Simulation summary

| Crystal | Symmetry | System | Functional | Remark | Result | experiment |
|---|---|---|---|---|---|---|
| Zn₄CdS₃Se₂ | Cm, no. 8 | - | Stillinger-Weber (force field) | - | shear modulus (VRH average) 34.85 GPa; aggregate Young's modulus Y (VRH) 90.89 GPa; highest Γ-point phonon frequency of the simulation cell 450.9 1/cm; formation energy referenced to the Cm phases of Cd₅S₃Se₂ and Zn₅S₃Se₂ 10.68 meV per atom | - |
| CuPt-ordered InAlP₂ | - | (11-20)-oriented surface, film 6.1 angstroms in thickness | GGA-PBE | - | surface energy per unit area 0.7 J/m^2 | - |
| CaGa | Cmcm, no. 63 | (100)-oriented surface, film 7.9 angstroms in thickness | GGA-PBEsol | - | vacuum work function 3.0 eV | - |
| LaZnO₂ | P4/mmm, no. 123 | - | MS2 | doubtful: it includes the strain energy of another functional's geometry | formation energy referenced to the F-43m phases of ZnO and LaO -227.0 meV per atom | - |
| CsAlO₂ | Fd-3m, no. 227 | germanium-on-aluminum substitution (Ge_Al), 1 in every 8 substituted | DFT-LDA | - | unit-cell parameter a 8.113 angstrom; doped-site bond distance d_avg, averaged over the 4 nearest neighbours 1.834 angstrom; change in average atomic volume 2.544 % | - |
| alpha-GeS | - | two-dimensional structure, 1 layer thick | DFT-LDA | - | ionization potential (IP) 5.2 eV | GeS (orthorhombic layered, Pnma): ionisation energy 5.74 eV (XPS) |
| monoclinic InSe | C2/m, no. 12 | two-dimensional structure, 1 layer thick | PBE+D3 | - | theoretical direct gap E_g,dir 2.010 eV | bulk InSe (rhombohedral, R3m): smallest direct gap 1.35 eV |
| AuCdSn2 | P-3m1 | In substituting for Cd, 1 in 9 | PBE+D3(BJ) | doubtful: it includes the strain energy of another functional's geometry | ΔE_sub 0.0 eV | - |
| In₃P₂As | P3m1, no. 156 | neutral indium-site vacancy (V_In) (next to 4 P), calculated in a cell of 24 atoms | GGA-PBEsol | - | average outward relaxation of the first-neighbor shell around the defect -0.225 angstrom; greatest distance moved by any host atom 0.309 angstrom | - |
| CaN2 | I4/mmm | C substituting for N, 1 in 16 | GGA-PBEsol | - | DOS within ~0.4 eV of E_F 0.426 states/eV per atom | - |
| NaCl-type AlP | - | - | GFN1-xTB (tight binding) | - | V/N 17 Å³/atom | - |
| HfZr₄O₁₀ | I4/m, no. 87 | (100)-oriented surface, film 8.0 angstroms in thickness | DFT-LDA | - | CBM depth below vacuum 3.6 eV | - |
| AgInS2 | P3m1 | (11-20) surface, 4.1 Å film | GGA-PBEsol | - | ionization potential (IP) 5.9 eV | - |
| PbSe | I4/mmm, no. 139 | gold-on-lead substitution (Au_Pb), doped with 12.5% gold and biaxially strained by +1% in the (001) plane | GGA-PBEsol | - | unit-cell parameter a 4.407 angstrom; unit cell dimension c 5.897 angstrom; doped-site bond distance d_avg, averaged over the 6 nearest neighbours 2.993 angstrom; change in average atomic volume -2.870 % | - |
| E-phase TiNiSi | - | - | GGA-PBE | doubtful: it includes the strain energy of another functional's geometry | formation energy per atom -0.8 eV per atom | - |
| WTiO₄ | Imm2, no. 44 | (100)-oriented surface, film 4.0 angstroms in thickness | GGA-PBEsol | - | average nearest-neighbor distance 1.853 angstrom; film thickness t from the outermost nuclear positions 2.520 angstrom; shortest interatomic distance 1.829 angstrom | - |